Formula	Space group	Theory	Cell volume per atom [A^3/atom]	observed
klockmannite CuSe	P63/mmc	r²SCAN+D4	19.6	volume 19.31 Å³/atom (diffraction)
layered LiVO2	R-3m	BLYP	9.2	-
chalcopyrite silver aluminium telluride	-	PBEsol	29.9	volume 29.31 Å³/atom (diffraction)
zircon-type ScPO4	I41/amd	rev-vdW-DF2	10.6	volume 10.50 Å³/atom (diffraction)
C14 HfAl2	P63/mmc	PBE0	17.2	-
chalcopyrite lithium indium telluride	I-42d	revPBE	35.4	-
KPb2Cl5	P21/c	RPBE	36.9	volume 27.44 Å³/atom (diffraction)
L12 ZrRh3	Pm-3m	vdW-DF3-opt2	15.2	volume 14.68 Å³/atom (diffraction)